Crystal, Symmetry, Case, observed, Method, Remark, Result
Fe2Cr2O7, "C2/m, monoclinic", -, -, PBE+U, -, largest atomic spin magnetic moment 4.010 μ_B
FeNi6O8, "R-3m, rhombohedral", -, -, PBE+U, -, largest atomic spin magnetic moment 3.930 μ_B
MnAsO2F2, "C2/c, monoclinic", -, -, PBE+U, -, largest atomic spin magnetic moment 3.890 μ_B
NiGa2S4, C2/m, "+1.5% uniaxial strain along [010], other dimensions held", -, rev-vdW-DF2, -, largest atomic spin magnetic moment 1.084 μ_B; E(ε) − E(0) 1.352 meV per atom; uniaxial stress σ (positive in tension) 1.650 GPa
NaFeO2, C2/m, -, "NaFeO2 (β, Pna21): ordered moment 4.2 μB (for Fe, 290 K)", PBEsol+U, -, largest atomic spin magnetic moment 4.133 μ_B
VNi15Si4, "P4/mmm, tetragonal", -, -, DFT-PBE, -, largest atomic spin magnetic moment 0.000 μ_B
LuCo7O12, "Immm, orthorhombic", -, -, PBE+U, -, largest atomic spin magnetic moment 1.980 μ_B
HfTi2VO8, "Cmmm, orthorhombic", "+1.6% biaxial strain parallel to (010), zero out-of-plane strain", -, DFT (LDA), -, largest atomic spin magnetic moment 0.813 μ_B; E(ε) − E(0) 10.47 meV per atom; avg. in-plane stress (+ = tension) 10.12 GPa
Ba3SrRu2O9, "P-3m1, trigonal", -, -, DFT-PBE, doubtful, largest atomic spin magnetic moment 0.294 μ_B
MnGeTe2, "Pmmm, orthorhombic", -, -, DFT-HSE06, -, largest atomic spin magnetic moment 4.403 μ_B
PbCoF4, I4/mcm, -, -, PBE+U, -, largest atomic spin magnetic moment 2.790 μ_B
LiCrSi2O6, "C2/c, monoclinic", FM, "LiCrSi2O6 (monoclinic pyroxene, low-temperature, P21/c): ordered moment 2.06 μB (powder, for Cr, neutron diffraction)", r2SCAN+rVV10, -, largest atomic spin magnetic moment 2.381 μ_B
La3ScMn2O8, "P4mm, tetragonal", -, -, PBE+U, -, largest atomic spin magnetic moment 4.460 μ_B
Fe10Bi4As, "R-3m, rhombohedral", -, -, DFT-PBE, -, largest atomic spin magnetic moment 2.610 μ_B
CrRuCoGa, "P-43m, cubic", -, -, DFT-PBE, -, largest atomic spin magnetic moment 1.690 μ_B
InBiCr2O6, "R3, rhombohedral", -, -, DFT-PBE, -, largest atomic spin magnetic moment 2.442 μ_B; m_h* (harmonic average over directions) 1.612 m0
Ni2WO6, "P42/mnm, tetragonal", -, -, DFT-r2SCAN, -, largest atomic spin magnetic moment 1.070 μ_B
GdPd9P5, "P63/mmc, hexagonal", -, -, PBE+U, -, largest atomic spin magnetic moment 6.960 μ_B
Cu2FeSnS4, "Fmm2, orthorhombic", under uniaxial strain of +1% in the [100] direction, -, DFT-PBEsol, -, largest atomic spin magnetic moment 2.987 μ_B; E(ε) − E(0) 0.455 meV per atom; uniaxial stress σ (positive in tension) 0.827 GPa
Cs3MgNi2F9, "P63/mmc, hexagonal", -, -, DFT-r2SCAN, -, largest atomic spin magnetic moment 1.760 μ_B
CdCu2O3, "I-4m2, tetragonal", -, -, LAK, -, largest atomic spin magnetic moment 0.667 μ_B
Sr2TiMnO6, "P4/mmm, tetragonal", -, -, PBE+U, not the ground state, largest atomic spin magnetic moment 2.923 μ_B
Li2FeCoO4, "I-4m2, tetragonal", -, -, DFT-PBEsol, doubtful, largest atomic spin magnetic moment 2.363 μ_B
Ca3CoGe5O14, P321, -, -, DFT-r2SCAN, -, largest atomic spin magnetic moment 2.670 μ_B